Relaxed structures from a DFT study of interstitial P in CdTe (F-43m)

They can include metastable forms and reference structures, such as a clean host or a free molecule. Learned potentials proposed many of the starting structures, and made any amorphous part.

A periodic cell (Cd27PTe27, charge +1), relaxed in DD-RSH-CAM:
55
Lattice="9.7754 0 -9.7754 0 9.7754 -9.7754 9.7754 9.7754 0" pbc="T T T"
Te 17.512 17.982 -17.963
Te 14.603 14.587 -17.851
Te 11.577 11.527 -17.792
Cd 19.421 16.375 -16.412
Te 11.31 8.144 -14.752
Te 14.823 17.829 -14.807
Te 14.624 11.436 -14.67
Te 17.998 14.573 -14.672
Te 8.141 11.457 -14.646
Te 11.346 14.718 -14.603
Cd 12.875 6.47 -13.106
Cd 16.113 9.708 -13.097
Cd 9.746 9.77 -13.053
Cd 16.361 16.225 -13.063
Cd 12.973 13.054 -13.044
Te 11.941 17.739 -11.699
Te 14.489 8.09 -11.461
Te 14.796 14.505 -11.46
Te 11.333 4.808 -11.405
Te 8.143 8.114 -11.433
Te 4.956 11.425 -11.442
Te 11.347 11.408 -11.433
Te 8.125 14.741 -11.36
Te 17.743 11.165 -11.267
Cd 3.475 6.363 -9.782
Cd 16.028 6.411 -9.837
Cd 9.738 6.495 -9.788
Cd 1.078 9.667 -9.806
Cd 12.923 9.741 -9.813
Cd 6.532 9.76 -9.802
Cd 9.73 13.033 -9.8
Cd 6.46 3.196 -9.613
Te 11.36 8.094 -8.151
Te 8.142 11.381 -8.167
Te 11.322 14.759 -8.239
Te 8.129 4.865 -8.133
Te 4.937 8.112 -8.149
Te 14.424 11.451 -8.144
Cd 6.37 0.286 -6.479
Cd 9.761 3.324 -6.468
Cd 6.526 6.498 -6.471
Cd 12.978 6.505 -6.5
Cd 3.332 9.715 -6.481
Cd 9.736 9.74 -6.544
Cd 6.544 13.002 -6.514
Cd 12.847 13.154 -6.505
Te 4.826 4.882 -4.902
Te 8.12 8.159 -4.858
Te 11.389 11.333 -4.903
Cd 3.544 0.072 -3.495
Cd 6.542 3.367 -3.257
Cd 9.775 12.866 -3.199
Cd 9.753 6.667 -3.136
P 8.606 8.837 -0.685
Cd 3.321 3.282 -0.07

A periodic cell (Cd27PTe27, net moment 1 μB), relaxed in DD-RSH-CAM with forces of up to 0.18 eV/Å left:
55
Lattice="9.7754 0 -9.7754 0 9.7754 -9.7754 9.7754 9.7754 0" pbc="T T T"
Te 14.769 14.65 -17.971
Te 11.5 11.49 -17.871
Te 17.825 17.963 -17.819
Cd 13.117 16.249 -16.343
Cd 16.175 19.495 -16.16
Te 14.738 11.289 -14.753
Te 11.519 14.521 -14.77
Te 17.977 14.653 -14.785
Te 11.427 8.111 -14.712
Te 8.137 11.361 -14.667
Te 14.609 17.843 -14.589
Cd 9.976 16.211 -13.168
Cd 9.808 9.751 -13.069
Cd 13.111 12.913 -13.103
Cd 16.366 16.237 -13.104
Cd 6.534 13.03 -13.048
P 12.139 17.41 -12.106
Te 8.172 8.107 -11.453
Te 17.852 11.513 -11.527
Te 14.8 14.496 -11.521
Te 8.219 14.65 -11.502
Te 11.446 4.909 -11.441
Te 14.716 8.112 -11.423
Te 4.904 11.405 -11.409
Te 11.448 11.355 -11.444
Te 10.375 17.562 -10.413
Cd 13.198 16.191 -9.995
Cd 9.813 6.533 -9.803
Cd 6.559 9.762 -9.818
Cd 13.074 9.75 -9.803
Cd 9.84 13.06 -9.838
Cd 6.635 16.291 -9.825
Cd 6.517 3.23 -9.712
Cd 9.495 0.489 -9.535
Te 4.908 8.078 -8.254
Te 8.184 4.876 -8.176
Te 11.46 8.107 -8.163
Te 8.218 11.376 -8.221
Te 11.51 14.661 -8.24
Te 14.674 11.351 -8.128
Cd 6.555 6.527 -6.553
Cd 3.294 9.687 -6.588
Cd 9.822 9.765 -6.558
Cd 6.572 12.972 -6.573
Cd 9.843 16.293 -6.64
Cd 9.73 3.24 -6.505
Cd 13.05 13.038 -6.549
Te 4.928 4.875 -4.932
Te 8.249 8.086 -4.91
Te 11.406 11.418 -4.915
Cd 0.038 3.339 -3.316
Cd 3.315 6.526 -3.309
Cd 6.578 9.693 -3.3
Cd 3.178 0.079 -3.197
Cd 3.312 3.323 -0.032

A periodic cell (Cd27PTe27, charge -1), relaxed in DD-RSH-CAM:
55
Lattice="9.7754 0 -9.7754 0 9.7754 -9.7754 9.7754 9.7754 0" pbc="T T T"
Te 14.799 14.687 -17.972
Te 11.515 11.515 -17.894
Te 17.767 17.978 -17.766
Cd 13.098 16.203 -16.305
Cd 16.091 19.418 -16.088
Te 14.742 11.283 -14.755
Te 11.481 14.473 -14.776
Te 17.988 14.686 -14.812
Te 11.426 8.101 -14.738
Te 8.112 11.322 -14.687
Te 14.511 17.82 -14.503
Cd 10.058 16.338 -13.173
Cd 9.796 3.359 -13.112
Cd 9.803 9.738 -13.085
Cd 13.109 12.915 -13.11
Cd 16.329 16.202 -13.106
Cd 6.564 13.016 -13.042
P 12.109 17.44 -12.11
Te 8.254 14.646 -11.561
Te 8.153 8.096 -11.463
Te 17.879 11.513 -11.527
Te 14.796 14.465 -11.496
Te 11.447 4.917 -11.449
Te 14.729 8.099 -11.426
Te 11.448 11.33 -11.449
Te 4.918 11.429 -11.39
Te 10.315 17.549 -10.302
Cd 13.206 16.337 -10.086
Cd 9.859 13.088 -9.854
Cd 6.723 16.298 -9.856
Cd 13.112 3.364 -9.793
Cd 9.807 6.537 -9.803
Cd 13.08 9.736 -9.798
Cd 6.569 9.771 -9.807
Cd 6.523 3.197 -9.714
Cd 9.544 0.459 -9.56
Te 11.578 14.65 -8.274
Te 8.179 4.863 -8.18
Te 4.933 8.085 -8.24
Te 8.236 11.397 -8.225
Te 11.462 8.094 -8.146
Te 14.687 11.317 -8.113
Cd 9.874 16.297 -6.738
Cd 3.283 9.7 -6.612
Cd 9.82 9.772 -6.553
Cd 6.57 12.98 -6.567
Cd 13.041 13.014 -6.57
Cd 9.719 3.201 -6.519
Cd 6.546 6.501 -6.545
Te 4.926 4.842 -4.931
Te 8.234 8.088 -4.931
Te 11.405 11.426 -4.906
Cd 3.325 6.528 -3.328
Cd 6.595 9.697 -3.29
Cd 3.091 0.124 -3.071

A periodic cell (Cd27PTe27, charge -3), relaxed in DD-RSH-CAM:
55
Lattice="9.7754 0 -9.7754 0 9.7754 -9.7754 9.7754 9.7754 0" pbc="T T T"
Te 14.716 14.682 -18.229
Te 11.414 11.418 -17.912
Te 17.935 17.934 -17.933
Cd 16.129 13.169 -16.13
Cd 13.241 16.087 -16.088
P 14.648 14.561 -14.673
Te 18.219 14.671 -14.709
Te 14.66 18.217 -14.673
Te 11.382 8.164 -14.632
Te 14.667 11.049 -14.648
Te 8.167 11.39 -14.637
Te 11.095 14.685 -14.615
Cd 16.069 16.078 -13.255
Cd 13.188 13.175 -13.19
Cd 13.023 6.542 -13.016
Cd 6.523 13.038 -13.029
Cd 9.747 9.761 -12.93
Te 8.031 8.017 -11.523
Te 11.457 11.441 -11.466
Te 11.386 4.912 -11.381
Te 14.631 8.168 -11.377
Te 4.917 11.389 -11.384
Te 17.922 11.412 -11.41
Te 8.169 14.618 -11.382
Te 11.395 17.933 -11.398
Te 14.614 14.675 -11.102
Cd 9.784 0.036 -9.773
Cd 9.773 6.649 -9.781
Cd 6.627 9.762 -9.806
Cd 9.775 12.936 -9.77
Cd 6.527 3.26 -9.723
Cd 3.215 6.559 -9.681
Cd 12.93 9.769 -9.749
Te 8.168 4.912 -8.173
Te 4.919 8.169 -8.17
Te 14.636 11.391 -8.171
Te 11.384 14.62 -8.167
Te 8.084 11.44 -8.084
Te 11.505 8.03 -8.045
Cd 0.091 6.555 -6.557
Cd 9.805 9.769 -6.617
Cd 6.545 0.088 -6.546
Cd 3.261 3.265 -6.52
Cd 9.722 3.265 -6.522
Cd 6.534 6.54 -6.535
Cd 3.232 9.705 -6.542
Te 4.889 4.895 -4.887
Te 8.169 8.167 -4.925
Te 11.389 11.392 -4.917
Cd 0.062 3.263 -3.252
Cd 3.237 0.085 -3.233
Cd 9.677 6.563 -3.212
Cd 6.557 9.694 -3.22
Cd 3.257 3.263 -0.05
Cd 6.567 6.561 -0.095

A periodic cell (Cd27PTe27, charge -2, net moment 1 μB), relaxed in DD-RSH-CAM:
55
Lattice="9.7754 0 -9.7754 0 9.7754 -9.7754 9.7754 9.7754 0" pbc="T T T"
Te 14.738 14.67 -18.089
Te 11.42 11.415 -17.902
Te 17.941 17.954 -17.928
Cd 16.142 13.071 -16.129
Cd 13.217 16.24 -16.089
Te 14.669 11.071 -14.656
P 14.644 14.685 -14.682
Te 18.109 14.653 -14.733
Te 14.66 18.305 -14.668
Te 11.376 8.125 -14.642
Te 8.186 11.414 -14.637
Te 11.21 14.667 -14.587
Cd 16.086 16.217 -13.259
Cd 13.181 13.072 -13.198
Cd 13.029 6.519 -13.021
Cd 9.748 9.748 -12.96
Cd 6.518 13.033 -13.031
Te 8.053 8.03 -11.501
Te 11.445 11.408 -11.454
Te 11.397 4.885 -11.384
Te 14.646 8.123 -11.367
Te 4.914 11.417 -11.358
Te 17.915 11.409 -11.419
Te 8.158 14.621 -11.382
Te 11.393 17.954 -11.394
Te 14.596 14.655 -11.243
Cd 9.783 0.054 -9.77
Cd 6.512 3.278 -9.774
Cd 13.05 3.283 -9.771
Cd 9.77 6.595 -9.782
Cd 6.595 9.748 -9.803
Cd 12.961 9.757 -9.754
Cd 9.776 12.946 -9.773
Cd 6.581 16.312 -9.811
Cd 12.983 16.303 -9.74
Te 8.158 4.885 -8.165
Te 4.905 8.124 -8.183
Te 14.638 11.417 -8.192
Te 11.392 14.622 -8.168
Te 11.478 8.045 -8.071
Te 8.099 11.408 -8.103
Cd 6.566 0.136 -6.567
Cd 0.053 6.528 -6.569
Cd 3.222 9.674 -6.554
Cd 9.799 9.758 -6.587
Cd 3.262 3.26 -6.519
Cd 9.764 3.283 -6.505
Cd 6.527 6.521 -6.529
Te 4.89 4.885 -4.889
Te 8.177 8.126 -4.91
Te 11.368 11.415 -4.916
Cd 0.02 3.279 -3.263
Cd 3.214 0.136 -3.208
Cd 9.721 6.536 -3.194
Cd 6.563 9.666 -3.211

A periodic cell (Cd27PTe27, charge +1), relaxed in HSE06:
55
Lattice="9.7754 0 -9.7754 0 9.7754 -9.7754 9.7754 9.7754 0" pbc="T T T"
Cd 16.226 16.227 -19.522
Te 11.417 11.333 -17.904
Te 14.594 14.574 -17.911
Te 17.769 17.833 -17.784
Cd 9.956 13.152 -16.304
Cd 13.155 16.371 -16.176
Te 11.45 8.095 -14.658
Te 8.38 11.449 -14.666
Te 17.982 14.587 -14.729
Te 14.667 11.381 -14.643
Te 11.483 14.753 -14.572
Te 15.076 17.969 -14.632
Cd 9.711 3.281 -12.963
Cd 6.78 6.41 -12.972
Cd 9.886 9.742 -12.997
Cd 16.277 9.761 -13.007
Cd 13.081 13.035 -13.008
P 4.427 8.849 -12.359
Te 5.076 11.175 -11.53
Te 11.472 4.81 -11.406
Te 8.319 8.09 -11.351
Te 14.667 8.114 -11.377
Te 11.463 11.408 -11.377
Te 17.853 11.423 -11.366
Te 8.019 14.51 -11.352
Te 14.686 14.739 -11.446
Te 10.873 17.742 -11.116
Cd 3.278 6.667 -9.898
Cd 6.495 3.366 -9.777
Cd 13.065 9.771 -9.756
Cd 3.25 12.874 -9.828
Cd 9.834 13.053 -9.766
Cd 9.931 6.471 -9.704
Cd 6.698 9.707 -9.709
Cd 9.494 0.072 -9.545
Te 4.914 8.156 -8.176
Te 14.671 11.457 -8.161
Te 11.459 14.713 -8.202
Te 8.208 4.882 -8.132
Te 11.496 8.145 -8.061
Te 8.185 11.432 -8.138
Cd 6.666 0.282 -6.558
Cd 3.271 3.321 -6.564
Cd 6.509 6.499 -6.562
Cd 9.701 9.713 -6.551
Cd 0.054 6.506 -6.531
Cd 3.298 9.741 -6.491
Cd 6.492 13.001 -6.518
Te 11.229 11.521 -5.011
Te 4.905 4.863 -4.902
Te 8.096 8.111 -4.885
Cd 6.577 3.202 -3.42
Cd 9.562 6.368 -3.254
Cd 3.296 6.495 -3.247
Cd 11.961 9.669 -3.228

A periodic cell (Cd27PTe27, charge +1), relaxed in DD-RSH-CAM:
55
Lattice="9.7754 0 -9.7754 0 9.7754 -9.7754 9.7754 9.7754 0" pbc="T T T"
Cd 16.224 16.225 -19.522
Te 11.42 11.333 -17.906
Te 14.586 14.574 -17.913
Te 17.761 17.829 -17.778
Cd 9.962 13.154 -16.304
Cd 13.164 16.375 -16.172
Te 11.45 8.094 -14.658
Te 8.386 11.451 -14.665
Te 17.982 14.587 -14.734
Te 14.667 11.381 -14.643
Te 11.488 14.76 -14.571
Te 15.073 17.982 -14.622
Cd 9.713 3.282 -12.964
Cd 6.781 6.411 -12.973
Cd 9.887 9.741 -12.996
Cd 16.277 9.76 -13.007
Cd 13.08 13.033 -13.009
P 4.428 8.837 -12.349
Te 5.067 11.165 -11.543
Te 11.476 4.808 -11.404
Te 14.667 8.114 -11.376
Te 11.462 11.408 -11.376
Te 17.853 11.425 -11.367
Te 14.684 14.741 -11.45
Te 8.321 8.09 -11.349
Te 8.014 14.505 -11.35
Te 10.868 17.739 -11.11
Cd 3.281 6.667 -9.898
Cd 6.492 3.367 -9.777
Cd 13.064 9.77 -9.756
Cd 3.259 12.866 -9.835
Cd 9.836 13.054 -9.766
Cd 9.934 6.47 -9.703
Cd 6.696 9.708 -9.712
Cd 9.49 0.072 -9.539
Te 4.914 8.159 -8.176
Te 14.668 11.457 -8.163
Te 11.464 14.718 -8.207
Te 8.208 4.882 -8.132
Te 11.499 8.144 -8.057
Te 8.185 11.436 -8.14
Cd 6.664 0.286 -6.555
Cd 3.272 3.324 -6.566
Cd 6.508 6.498 -6.563
Cd 9.702 9.714 -6.553
Cd 0.056 6.505 -6.534
Cd 3.297 9.74 -6.49
Cd 6.489 13.002 -6.52
Te 11.232 11.527 -5.018
Te 4.904 4.864 -4.901
Te 8.097 8.112 -4.885
Cd 6.574 3.196 -3.421
Cd 9.559 6.363 -3.252
Cd 3.296 6.495 -3.246
Cd 11.956 9.667 -3.228

A periodic cell (Cd27PTe27, charge +2, atomic moments summing to 0.5 μB), relaxed in r2SCAN+rVV10 with forces of up to 0.11 eV/Å left:
55
Lattice="9.7754 0 -9.7754 0 9.7754 -9.7754 9.7754 9.7754 0" pbc="T T T"
Te 17.834 17.938 -17.97
Te 11.426 11.525 -17.799
Te 14.534 14.611 -17.791
Te 8.131 11.399 -14.655
Te 14.541 11.525 -14.69
Te 14.676 17.924 -14.656
Te 11.384 8.195 -14.641
Te 11.326 14.736 -14.588
Te 17.881 14.683 -14.639
Cd 6.497 6.567 -12.983
Cd 3.301 9.806 -13.042
Cd 9.73 9.812 -12.989
Cd 12.95 13.13 -12.969
Te 11.381 4.909 -11.363
Te 8.124 8.165 -11.382
Te 4.878 11.41 -11.389
Te 11.398 11.396 -11.396
Te 17.875 11.354 -11.363
Te 8.146 14.616 -11.404
Te 14.668 14.664 -11.393
Te 11.453 17.926 -11.407
Te 14.709 8.172 -11.316
P 17.232 8.838 -10.707
Cd 3.289 6.535 -9.762
Cd 6.498 9.803 -9.756
Cd 9.774 13.017 -9.757
Cd 6.455 3.299 -9.711
Cd 9.725 6.565 -9.749
Cd 0.309 9.853 -9.696
Cd 12.998 9.85 -9.709
Cd 6.434 15.966 -9.691
Te 11.395 8.148 -8.157
Te 11.402 14.664 -8.172
Te 8.126 4.892 -8.147
Te 4.873 8.162 -8.137
Te 8.128 11.409 -8.141
Te 14.622 11.441 -8.105
Cd 9.783 9.806 -6.556
Cd 6.456 0.073 -6.481
Cd 3.218 3.308 -6.479
Cd 6.496 6.539 -6.538
Cd 3.263 9.774 -6.52
Cd 6.541 13.037 -6.515
Cd 9.708 3.356 -6.43
Cd 0.093 6.432 -6.443
Cd 12.949 6.591 -6.429
Te 4.901 4.891 -4.884
Te 8.139 8.155 -4.935
Te 11.401 11.381 -4.886
Cd 6.437 9.86 -3.556
Cd 6.496 3.249 -3.253
Cd 0.086 3.335 -3.34
Cd 3.195 6.444 -3.335
Cd 9.697 6.617 -3.183
Cd 3.259 3.263 -0.019

A periodic cell (Cd27PTe27, atomic moments summing to 0.6 μB), relaxed in r2SCAN+rVV10 with forces of up to 0.12 eV/Å left:
55
Lattice="9.7754 0 -9.7754 0 9.7754 -9.7754 9.7754 9.7754 0" pbc="T T T"
Cd 16.224 16.241 -19.473
Te 17.975 17.846 -17.988
Te 11.397 11.412 -17.899
Te 14.607 14.652 -17.802
Cd 16.413 19.498 -16.43
Cd 12.988 9.766 -16.251
Cd 9.755 13.036 -16.264
Cd 16.24 12.972 -16.235
Cd 19.468 16.247 -16.241
Cd 12.97 16.294 -16.164
Te 14.774 17.963 -14.777
Te 11.345 8.105 -14.651
Te 8.131 11.347 -14.684
Te 14.589 11.375 -14.59
Te 17.815 14.648 -14.615
Te 11.294 14.653 -14.573
Cd 9.723 3.324 -13
Cd 12.997 6.538 -13.004
Cd 9.737 9.751 -13.007
Cd 16.253 9.766 -12.987
Cd 12.974 13.064 -12.967
Cd 16.172 16.287 -12.984
Cd 9.621 16.199 -12.803
Te 12.442 17.582 -12.401
Te 11.362 4.909 -11.371
Te 8.089 8.11 -11.393
Te 14.639 8.107 -11.354
Te 11.361 11.353 -11.368
Te 17.906 11.406 -11.401
Te 4.955 11.509 -11.282
Te 8.005 14.494 -11.291
Te 14.592 14.645 -11.299
P 10.668 17.409 -10.687
Cd 16.279 13.026 -9.76
Cd 12.993 3.339 -9.717
Cd 9.72 6.53 -9.724
Cd 6.457 9.689 -9.731
Cd 13.004 9.755 -9.738
Cd 9.704 12.916 -9.705
Cd 12.821 16.208 -9.643
Te 8.102 4.876 -8.105
Te 4.775 8.079 -8.129
Te 11.385 8.111 -8.097
Te 8.07 11.289 -8.061
Te 14.671 11.359 -8.141
Te 11.292 14.511 -8.03
Cd 3.307 3.235 -6.522
Cd 6.48 6.532 -6.48
Cd 9.742 9.688 -6.444
Te 4.847 4.879 -4.86
Te 11.304 11.493 -4.942
Te 8.127 8.077 -4.776
Cd 3.539 0.497 -3.512
Cd 6.513 3.229 -3.327
Cd 0.08 0.074 -0.072
